Calculated properties

SrMgLa2 [Fm-3m] was studied in r²SCAN+SOC, where its DOS near EF (about ±0.2 eV) equals 0.937 states/eV per atom and its Fermi velocity averaged over the Fermi surface equals 3.598 10⁵ m/s.
MgHg5S4Te2 [P3m1, trigonal] was studied in DFT (PBEsol), where its Hill shear modulus equals 14.06 GPa, its isotropic Young's modulus in the Voigt–Reuss–Hill (VRH) scheme equals 38.59 GPa, its single-crystal elastic constant C11 equals 70.08 GPa, its single-crystal elastic constant C12 equals 42.92 GPa, its single-crystal elastic constant C13 equals 37.41 GPa and its single-crystal elastic constant C33 equals 79.21 GPa.
AgLuYO2 [I4mm, tetragonal] was studied in r2SCAN meta-GGA, where its volume equals 17.5 A^3/atom.
Within r²SCAN+rVV10, ordered Sn0.5Ge1.5O3 [R3, rhombohedral] (remark: without LO-TO splitting) is found to have a highest phonon wavenumber at q = 0 (without LO–TO splitting) of 673 cm^-1.
Experiment gives GaNi2Nb (Fm-3m) an electron–phonon coupling constant of 0.5 (by McMillan's formula, McMillan formula). Within r2SCAN meta-GGA, GaNi2Nb [P4/mmm, tetragonal] is found to have an ab-plane electron-phonon resistivity at 300 K of 12.53 μΩ·cm, a phonon resistivity ρph parallel to c at T = 300 K of 13.56 μΩ·cm, a λe-ph of 0.403 and a mean free path of electrons at 300 K of 7.463 nm.
In experiments on Ti2N (I41/amd), the volume is 12.58 Å³/atom (diffraction). Ti2N [Pmmn, orthorhombic] was studied in r²SCAN+SOC, where its volume equals 12.5 A^3/atom.
LaLiTe2 [P3m1, trigonal] was studied in HSE06 hybrid DFT, where its volume equals 34.6 A^3/atom.
ordered HfAuIn0.25Ga0.75 [P-43m, cubic] (at 3 GPa) was studied in PET-OMAD-S (machine-learned potential), where its lowest zone-center optical phonon frequency (negative if imaginary) equals 81.40 cm^-1.
In2AuPd [Fm-3m, cubic] was studied in PET-OMat-S (machine-learned potential), where its bulk modulus equals 102 GPa.
AgCu5 [P4/mmm] (+1.5% uniaxial strain along [110]) was studied in HSE06 hybrid DFT, where its calculated E_gap equals 0.00 eV.
BaIrSiO6 [P312] (+2% uniaxial strain along [11-20], other dimensions held) was studied in SevenNet-l3i5 (machine-learned potential), where its elastic strain energy equals 3.556 meV per atom and its uniaxial tensile stress (negative in compression) equals 3.968 GPa.
Al3AuRu2 [Cmmm, orthorhombic] was studied in r2SCAN meta-GGA, where its λe-ph equals 0.102 and its mean free path of electrons at 300 K equals 47.40 nm.
Ni2Ir2V [C2/m, monoclinic] was studied in PET-OMat-S (machine-learned potential), where its volume equals 12.8 A^3/atom.
Within r2SCAN meta-GGA, La3O2S [P-3m1, trigonal] is found to have a bulk resistivity at room temperature of 40.7 μΩ·cm.
Within rev-vdW-DF2, CdI2-type HfSe2 (-0.5% [11-20] uniaxial strain) is found to have an elastic strain energy of 0.232 meV per atom and a uniaxial tensile stress (negative in compression) of -0.565 GPa.
AuF [I4_1/amd, tetragonal] was studied in r2SCAN meta-GGA (remark: doubtful), where its average electron effective mass equals 1.46 m_0.
Within DFT (PBEsol), LiTlS [P3m1] is found to have a volume of 22.7 A^3/atom.
Within AM05, Cd3AsBr3 [Pm, monoclinic] is found to have a calculated E_gap of 0.80 eV.
Sn3Ge3S2Se2Te2 [Cm, monoclinic] was studied in optB88-vdW, where its average electron effective mass equals 0.17 m_0.
Within DFT (PBEsol), Cu2NiMn [I4/mmm, tetragonal] is found to have a volume of 11.4 A^3/atom.
Ga2TeSe [P-6m2] (+2.4% uniaxial strain along [11-20]) was studied in r²SCAN+D3(BJ) (remark: without LO-TO splitting), where its highest phonon wavenumber at q = 0 (without LO–TO splitting) equals 296 cm^-1.
CdAg2I4 [I-42m, tetragonal] ((100) biaxial strain, ε = -2.4%) was studied in vdW-DF-cx, where its lowest zone-center optical phonon frequency (negative if imaginary) equals 27.95 cm^-1.
ZnRhMg [Imma, orthorhombic] was studied in DFT (PBEsol), where its volume equals 15.4 A^3/atom.
Experiment gives GeO2 (rutile, P42/mnm) a band gap of 4.6 eV (single crystal, spectroscopic ellipsometry). Within r2SCAN meta-GGA, beta-cristobalite-type GeO2 [I-42d, tetragonal] is found to have a calculated direct gap Eg,dir of 4.694 eV.